ZrHfGe2O8 (I-4) / DFT (PBEsol) / calculated band gap 4.03 eV
Zn4SSeTe2 (Pmm2) / HSE06@PBE / calculated band gap 1.72 eV
(010)-oriented GaInAl2Te3Se surface (Immm), thickness t = 11.7 Å / DFT (PBEsol) / calculated band gap 0.00 eV
PdLi2O2 (Immm) / DFT (PBE) / calculated band gap 1.17 eV
(11-20)-oriented GaInScN3 surface (P3m1), thickness t = 7.9 Å / DFT (PBEsol) / calculated band gap 0.00 eV
(110)-oriented L10 titanium aluminide surface, thickness t = 6.0 Å / DFT (PBE) / calculated band gap 0.00 eV [experiment: bulk TiAl (phase not stated): band gap 0 eV (metallic, no gap)]
NbInP2Br2 (Pm), nanosheet, 1L / HSE06@PBE / calculated band gap 0.84 eV
PdPtS4 (P2/m) / DFT (LDA) / calculated band gap 0.00 eV
(11-20)-oriented lonsdaleite silicon surface, slab thickness 15.3 Å, H-passivated / PBE0@PBE / calculated band gap 2.11 eV [experiment: bulk Si (4-layer polytype, P63/mmc): band gap 1.2 eV (optical transmission)]
Sn2SSe3 (Cm) / DFT (LDA) / calculated band gap 0.63 eV
(11-20)-oriented AlInSb2 surface (P3m1), thickness t = 8.9 Å / DFT (PBEsol) / calculated band gap 0.98 eV
WTiZrHf2N5 (Imm2) / r2SCAN+rVV10 / calculated band gap 0.00 eV
GaInZr4 (P-6m2) / DFT (PBEsol) / calculated band gap 0.00 eV
(010)-oriented GeSiO4 surface (Cmmm), thickness t = 9.2 Å / DFT (PBEsol) / calculated band gap 1.93 eV
yttria (Y2O3) (Pbcn) / rSCAN / calculated band gap 4.86 eV [experiment: Y2O3 (cubic, Ia-3): band gap 5.6 eV]
Ga4As3P (P-43m) / GW (G₀W₀@PBE) / calculated band gap 1.60 eV [experiment: Ga4As3P (alloy, F-43m): band gap 1.72 eV (film, photoluminescence)]